First-principles data

Task: estimate the GGA-PBE result for GeSb7 (space group R3m, rhombohedral) (remark: doubtful).
Answer: density of states N(E) averaged over approximately E_F ± 0.2 eV 0.318 states/eV per atom

Task: estimate the GGA-PBE result for Pb2NiSe2Te (space group P3m1).
Answer: density of states N(E) averaged over approximately E_F ± 0.2 eV 0.528 states/eV per atom

Q: What does r²SCAN give for Fe5Co2Pt2Ni (space group P4/mmm, tetragonal) (-2% uniaxial strain parallel to [110])?
A: The density of states N(E) averaged over approximately E_F ± 0.2 eV is 0.596 states/eV per atom, the degree of spin polarisation around E_F is -56.30 % and the maximum atom-resolved spin moment is 3.056 μ_B.

Q: What does GGA-PBE give for CaSi2 (space group P-3m1) (on the lattice of BaSi2)?
A: The density of states N(E) averaged over approximately E_F ± 0.2 eV is 0.191 states/eV per atom.

Task: estimate the WC result for rocksalt germanium carbide (space group Fm-3m, cubic) (ε_biax = +1.5% in the (001) plane).
Answer: density of states N(E) averaged over approximately E_F ± 0.2 eV 0.440 states/eV per atom and average electron speed at the Fermi level 6.921 10⁵ m/s

Task: estimate the GGA-PBE result for SiSI2 (space group C2/m, monoclinic) (-3% uniaxial strain parallel to [010]).
Answer: density of states N(E) averaged over approximately E_F ± 0.2 eV 0.375 states/eV per atom

Q: What does optB86b-vdW give for InGaAsSb (space group P3m1, trigonal) (at the lattice parameters of InGaPSb)?
A: The density of states N(E) averaged over approximately E_F ± 0.2 eV is 0.067 states/eV per atom.

Q: What does GGA-PBEsol give for β-PtTi?
A: The density of states N(E) averaged over approximately E_F ± 0.2 eV is 1.385 states/eV per atom and the average electron speed at the Fermi level is 4.000 10⁵ m/s.

Task: estimate the GGA-PBE result for AuPd3In4 (space group P3m1, trigonal).
Answer: density of states N(E) averaged over approximately E_F ± 0.2 eV 0.412 states/eV per atom

Q: What does revTPSS give for AlBNAs (space group Pmm2, orthorhombic) (at the lattice parameters of GaBNAs)?
A: The density of states N(E) averaged over approximately E_F ± 0.2 eV is 0.297 states/eV per atom and the average electron speed at the Fermi level is 5.962 10⁵ m/s.

Q: What does GGA-PBEsol give for FePtNi (space group I4mm, tetragonal) (remark: doubtful)?
A: The density of states N(E) averaged over approximately E_F ± 0.2 eV is 0.675 states/eV per atom and the degree of spin polarisation around E_F is -51.19 %.

Task: estimate the GGA-PBE result for rock-salt TaC (space group Fm-3m) (-3% biaxial strain in the (001) plane, other dimensions held).
Answer: density of states N(E) averaged over approximately E_F ± 0.2 eV 0.297 states/eV per atom, average electron speed at the Fermi level 10.04 10⁵ m/s, E_strained − E_unstrained 61.33 meV per atom and ⟨σ_∥⟩ (tension positive) -31.55 GPa

Task: estimate the GGA-PBE result for B5N4P (space group R3m, rhombohedral) (-4.5% (0001) biaxial strain, out-of-plane dimension fixed).
Answer: density of states N(E) averaged over approximately E_F ± 0.2 eV 0.089 states/eV per atom, E_strained − E_unstrained 52.76 meV per atom and ⟨σ_∥⟩ (tension positive) -31.25 GPa

Task: estimate the GGA-PBE result for a 2D sheet of WMoTe4.
Answer: density of states N(E) averaged over approximately E_F ± 0.2 eV 0.184 states/eV per atom

Q: What does GGA-PBE give for Sr2CoWS6 (space group Fm-3m, cubic) (pressure: 2 GPa) (remark: doubtful)?
A: The density of states N(E) averaged over approximately E_F ± 0.2 eV is 0.419 states/eV per atom and the degree of spin polarisation around E_F is 1.71 %.

Task: estimate the MS2 result for potassium hexachloromolybdate(IV) (space group Fm-3m, cubic).
Answer: density of states N(E) averaged over approximately E_F ± 0.2 eV 0.580 states/eV per atom, degree of spin polarisation around E_F 100 % and maximum atom-resolved spin moment 1.648 μ_B

Q: What does r²SCAN+SOC give for TiGe (space group I-4m2, tetragonal)?
A: The density of states N(E) averaged over approximately E_F ± 0.2 eV is 0.298 states/eV per atom.

Measurements on TiSi2 (Fddd) find a plasma energy of 4.2 eV (optical) and a plasma energy of 4.2 eV (Drude fit to optical constants).
Task: estimate the GGA-PBEsol result for TiSi2 (space group I4/mmm).
Answer: density of states N(E) averaged over approximately E_F ± 0.2 eV 0.767 states/eV per atom, average electron speed at the Fermi level 4.340 10⁵ m/s, isotropically averaged Drude plasma energy 5.945 eV, ħω_p,ab 6.175 eV, ħω_p,c 5.457 eV and ρ × λ (directional average) 7.335 10⁻¹⁶ Ω m²

Task: estimate the PBE+U result for BaSrPb2O6 (space group P4/mmm, tetragonal) (remark: doubtful).
Answer: density of states N(E) averaged over approximately E_F ± 0.2 eV 0.141 states/eV per atom

Q: What does GGA-PBE give for Sn2CGe (space group Cm, monoclinic)?
A: The density of states N(E) averaged over approximately E_F ± 0.2 eV is 0.069 states/eV per atom.

Q: What does LDA give for Au3Ag2Cu2Al2 (space group P3m1, trigonal)?
A: The density of states N(E) averaged over approximately E_F ± 0.2 eV is 0.276 states/eV per atom.

Q: What does LDA give for B2 ZrCo (space group Pm-3m)?
A: The density of states N(E) averaged over approximately E_F ± 0.2 eV is 1.161 states/eV per atom, the average electron speed at the Fermi level is 3.951 10⁵ m/s, the degree of spin polarisation around E_F is -6.47 % and the maximum atom-resolved spin moment is 0.199 μ_B.

Q: What does GGA-PBE give for La2MnAlO6 (space group P4/mmm, tetragonal) (remark: doubtful)?
A: The density of states N(E) averaged over approximately E_F ± 0.2 eV is 0.153 states/eV per atom and the degree of spin polarisation around E_F is -21.16 %.

In experiments on unstrained Ni2MnGa (Fm-3m), the ordered moment is 3.05 μB (for Mn, 220 K, powder neutron diffraction).
Task: estimate the GGA-PBE result for austenitic Ni2MnGa (ε_biax = -0.5% in the (001) plane).
Answer: density of states N(E) averaged over approximately E_F ± 0.2 eV 0.694 states/eV per atom, average electron speed at the Fermi level 4.168 10⁵ m/s, degree of spin polarisation around E_F -32.89 %, maximum atom-resolved spin moment 3.299 μ_B, E_strained − E_unstrained -0.033 meV per atom and ⟨σ_∥⟩ (tension positive) 0.043 GPa